DFT results

compound  space group  case  measured  theory  remark  volume per atom [Å^3/atom]
trigonal Al$_{2}$SeS  P3m1  -  -  rVV10  -  23.9
chalcopyrite-type CuPN$_{2}$  -  -  -  LDA  -  9.2
vacancy-ordered double perovskite cesium hexachloroplatinate  Fm-3m  at 2 gigapascals  Cs2PtCl6 (Fm-3m) at ambient pressure: volume = 29.41 Å³/atom (diffraction)  PET-OMat-S (machine-learned potential)  -  28.4
triclinic Ca$_{2}$Sb$_{2}$O$_{7}$ (calcium pyroantimonate)  P-1  -  Ca2Sb2O7 (Fd-3m): volume = 12.27 Å³/atom (diffraction)  PET-OMat-S (machine-learned potential)  -  15.5
orthorhombic Hf$_{2}$Ti$_{2}$N$_{4}$SO  Amm2  -  -  SevenNet-0 (machine-learned potential)  -  17.2
tetragonal NbNi$_{2}$Mg  P4/mmm  -  -  OFR2  -  14.6
ScSe  P-6m2  -  ScSe (Fm-3m): volume = 20.09 Å³/atom (diffraction)  HSE06  -  20.4
tetragonal CsRbMg$_{2}$P$_{2}$  P4mm  -  -  MS-PBEl  -  29.8
rhombohedral Ag$_{2}$SnTeO$_{6}$  R3  -  -  MACE-MPA-0 (machine-learned potential)  -  14.5
orthorhombic YGa  Cmcm  -  volume = 23.79 Å³/atom (diffraction)  PBEsol  -  23.2
tetragonal SrBrCl  P4/mmm  SL with (m, n) = (2, 2)  -  PET-MAD-S 1.6 (machine-learned potential)  -  31.1
monoclinic HgPb$_{2}$ICl$_{3}$  Cm  -  -  MACE-MPA-0 (machine-learned potential)  doubtful: it relaxed to a cell whose proportions differ from the given one's by over 8%  43.0